First-principles data

With MACE-MPA-0 (machine-learned potential), we obtain for Ba1 Fe1 La2 [#160] (remark: without LO-TO splitting) an ω_max(Γ) of 104 cm⁻¹.

Calculations on ordered GeSe0.25Te0.75 [#65] with LDA (remark: doubtful: so small a gap may close between the k-points) yield a calculated energy band gap of 0.02 eV.

Calculations on As2 Be1 Mg1 P2 Sn2 [#1] (under biaxial strain of +3% in the (001) plane, other dimensions fixed) with r²SCAN yield an E_strain of 17.76 meV per atom and a mean in-plane stress σ_∥ (positive = tensile) of 3.781 GPa.

With r²SCAN, we obtain for TiCo2In [Fm-3m] (remark: doubtful) a unit-cell parameter a of 6.051 Å, a mass per unit volume of 8.413 g/cc and a mean nearest-neighbor separation of 2.620 Å.

With AM05, we obtain for Ba1 Ga1 Mg2 Zn1 [#107] an E_f of -0.21 eV atom⁻¹.

With r²SCAN, we obtain for Al3 Pt2 [#139] a DOS within ~0.2 eV of E_F of 0.230 states/eV per atom, a direction-averaged Drude plasma frequency of 6.558 eV, a basal-plane Drude plasma energy ħω_p of 7.706 eV, a c-axis unscreened plasma energy of 3.200 eV, a direction-averaged ρλ of 12.87 10⁻¹⁶ Ω m² and an in-plane ρ_0 × λ (⊥ c) of 9.287 10⁻¹⁶ Ω m².

Calculations on Al6 N1 P5 [#25] with GW (G0W0 from r2SCAN) yield a calculated smallest direct gap of 1.482 eV.

Calculations on SnCSi [Imm2] (+1.2% biaxial strain in the (001) plane) with r²SCAN (remark: without LO-TO splitting) yield an ω_max(Γ) of 598 cm⁻¹.

Calculations on zinc-blende SiGe [F-43m] (+3% shear strain between [001] and [110]) with Tersoff (force field) yield an E_strain of 4.157 meV per atom and a σ_shear of 2.084 GPa.

With HSE06, we obtain for Bi1 Co1 Ti1 [#216] a calculated smallest direct gap of 2.221 eV and a hole effective mass (harmonic mean over directions) of 0.552 m₀.

Calculations on Hg1 Se1 Te2 Zn2 [#44] (uniaxially strained by +1% along [010]) with HISS (remark: without LO-TO splitting) yield an ω_max(Γ) of 200 cm⁻¹.

Measurements on Cd (P63/mmc) find a band gap of 0 eV (a metal, no gap). Calculations on hcp elemental cadmium [#194] with N12 yield a calculated energy band gap of 0.00 eV.

Calculations on Hf1 Pt4 Sb4 Ti2 [#121] with PBE0-1/3+SOC yield a calculated smallest direct gap of 2.938 eV.

With HSE12s, we obtain for Ag1 Au2 Zn1 [#123] a calculated energy band gap of 0.00 eV.

With r²SCAN, we obtain for Mg2 Pt1 Zn1 [#123] a DOS within ~0.2 eV of E_F of 0.285 states/eV per atom, a direction-averaged Drude plasma frequency of 7.743 eV, a basal-plane Drude plasma energy ħω_p of 7.835 eV, a c-axis unscreened plasma energy of 7.554 eV, a direction-averaged ρλ of 9.459 10⁻¹⁶ Ω m² and an in-plane ρ_0 × λ (⊥ c) of 9.309 10⁻¹⁶ Ω m².

Calculations on SnSb2Se2Te2 [R3m] with LDA yield a calculated energy band gap of 0.00 eV.